Simulation summary

olivine FePO4 in Pnma by HSE06 → largest magnitude of the magnetisation integrated over one Fe-centred atomic sphere 4.01 Bohr magnetons [measured: ordered moment 4.15 μB (for Fe, at 2 K, by neutron diffraction, on a powder)]
Sc2CoAuC in P4/mmm by r2SCAN → total magnetic moment per atom 0.00 Bohr magnetons per atom
La3CoAg in Pnma by r2SCAN → average Bader volume per La atom 27.2 Å³, average Bader volume per Co atom 25.5 Å³, average Bader volume per Ag atom 34.5 Å³
LiMo3O4(PO4)3 in P-1 by r2SCAN+U → effective density of states in the valence band at 300 K 3e+20 cm⁻³, spacing between the uppermost valence band and the next one of like spin 0.16 eV, absolute VBM↑–VBM↓ separation 0.11 eV